Simulation summary

DFT (r2SCAN) gives Li2BaCdSb2 in C2/m, monoclinic an average of the 12 shortest interatomic distances from the Cd site of 3.105 Å.
DFT (LDA) predicts that barium calcium tungsten oxide in C2/m, monoclinic (+2% uniaxial strain along [001]) has an atomic volume of 14.3 Å³/atom. Experiment gives unstrained Ba2CaWO6 (I4/m) a volume of 14.81 Å³/atom (diffraction).
DFT (PBEsol) predicts that hexagonal barium dibromide in P-62m, hexagonal (+1.5% uniaxial strain along [1-100]) has a frequency of the lowest Γ-point optical mode (negative values denote imaginary frequencies) of 39.57 cm⁻¹, an orientationally averaged electronic relative permittivity εr,∞ of 3.885 and a long-wavelength index of refraction (isotropic average) of 1.971. When unstrained BaBr2 (Pnma) is measured, the refractive index is 1.793 (at 589 nm).
SevenNet-l3i5 (machine-learned potential) gives Lu2Zr2Se7 in Fd-3m, cubic a VRH shear modulus G of 19.67 GPa, an E_VRH of 54.06 GPa, an elastic constant C11 of 110.0 GPa, an elastic constant C12 of 52.40 GPa, an elastic constant C44 of 15.17 GPa and a polycrystalline Poisson's ratio ν (Hill average) of 0.374.
DFT (PBEsol) gives Ti3Co2Ir3 in P-62m, hexagonal (-2.4% uniaxial strain along [0001]) an atomic volume of 13.3 Å³/atom.
DFT (PBEsol) predicts that BaMg4Ga2Si in P4/mmm (remark: without LO-TO splitting) has a highest Γ-point phonon frequency of 282 cm⁻¹.
DFT (r2SCAN) predicts that wurtzite ZnS in P63mc (+2.25% uniaxial strain along [1-100]) has an atomic volume of 19.8 Å³/atom. Experimentally, unstrained ZnS (P63mc) has a volume of 19.81 Å³/atom (diffraction).
DFT (r2SCAN) predicts that Pb4SSe2Te in P2/m (-0.8% biaxial strain in the (001) plane) has a frequency of the lowest Γ-point optical mode (negative values denote imaginary frequencies) of -51.53 cm⁻¹.
DFT (r2SCAN) gives LaSbS2F2 in Pmn21 (+1.5% biaxial strain in the (001) plane) a frequency of the lowest Γ-point optical mode (negative values denote imaginary frequencies) of -86.11 cm⁻¹, an orientationally averaged electronic relative permittivity εr,∞ of 5.678 and a long-wavelength index of refraction (isotropic average) of 2.383.
mBEEF gives MgCdZn2S4 in P-42m, tetragonal (-2% biaxial strain in the (001) plane) an atomic volume of 21.7 Å³/atom.
BLYP predicts that zinc-blende boron monophosphide (+1% uniaxial strain along [110]) has a calculated electronic band gap of 1.46 eV. In experiments on unstrained BP (F-43m), the band gap is 2.1 eV.
DFT (r2SCAN) predicts that Cd6S5Se in Pmm2, orthorhombic has an atomic volume of 25.9 Å³/atom.
SevenNet-l3i5 (machine-learned potential) predicts that Ba2Sc2P2C in I4/mmm, tetragonal (remark: doubtful: it relaxed to a cell whose proportions differ from the given one's by over 8%) has an atomic volume of 26.7 Å³/atom.
DFT (PBEsol) gives ordered Y2Se0.5S2.5 in P-1, triclinic a compression modulus of 56 GPa.
rVV10 predicts that plumbous oxide in I4/m, tetragonal (+1.2% shear strain between [100] and [001]) has an energy relative to the unstrained structure of 0.060 meV/atom and a shearing stress of 0.069 GPa.
DFT (r2SCAN) predicts that In3Te in R-3m, rhombohedral has a resistivity ρ at 300 K of 24.6 micro-ohm cm.
PET-OMat-S (machine-learned potential) gives AuPbSb in F-43m a formation energy of -0.08 eV/atom.
DFT (LDA) gives CAsO3 in R-3m an atomic volume of 10.7 Å³/atom.
TM predicts that CsRbV2As4 in F-43m, cubic has an average DOS within approximately ±0.2 eV of the Fermi level of 0.562 states/eV per atom.
DFT (LDA) gives cubic diamond (carbon) (-1.2% biaxial strain in the (110) plane) a calculated Eg (direct) of 5.459 eV. Experiment gives unstrained C (diamond, Fd-3m) a smallest direct gap of 7.3 eV.
DFT (LDA) gives Mg2ZnS2Se in Cmc2_1, orthorhombic a hole effective mass (harmonic mean over directions) of 0.517 m₀.
AM05 predicts that IrRhZnGa in F-43m, cubic has an average DOS within approximately ±0.2 eV of the Fermi level of 0.248 states/eV per atom and a ⟨vF⟩ of 9.008 10⁵ m/s.
optB88-vdW predicts that BaCu2Si in Pmmn has a formation energy of -0.27 eV/atom.
hybrid DFT (HSE06) gives Zr2VFe3 in R-3m, rhombohedral (at 16 GPa) (remark: doubtful) a net spin moment of 0.67 Bohr magnetons per atom.
hybrid DFT (HSE06) gives In3Al2GaSb6 in P31m, trigonal a formation energy of -0.22 eV/atom.
HSEsol predicts that MgLaAg2Al in I-4m2, tetragonal has a frequency of the lowest Γ-point optical mode (negative values denote imaginary frequencies) of 83.44 cm⁻¹.
HSE12s predicts that NiInSn in Ima2, orthorhombic has an atomic volume of 18.3 Å³/atom.
hybrid DFT (HSE06) gives CuBiW2O8 in P1, triclinic a frequency of the lowest Γ-point optical mode (negative values denote imaginary frequencies) of 44.40 cm⁻¹.
PET-OMat-S (machine-learned potential) gives CdZn4SSe4 in R3m, rhombohedral an atomic volume of 24.1 Å³/atom.
DFT (r2SCAN) predicts that SrHgC2O6 in R-3, rhombohedral has an electron band mass of 0.85 m₀.
PET-MAD-S 1.6 (machine-learned potential) gives Zn2Hg2SeTe3 in P3m1 (-0.8% biaxial strain in the (10-10) plane) an energy relative to the unstrained structure of 0.865 meV/atom and a mean in-plane stress (negative in compression) of -0.594 GPa.
hybrid DFT (HSE06) predicts that Y2In2AlN5 in R-3m, rhombohedral has a theoretical density of 6.747 g/cm^3, an average nearest-neighbor distance of 2.296 Å, an a-axis lattice constant of 3.299 Å, a unit-cell edge length c of 39.51 Å and an average of the 6 shortest interatomic distances from the In site of 2.328 Å.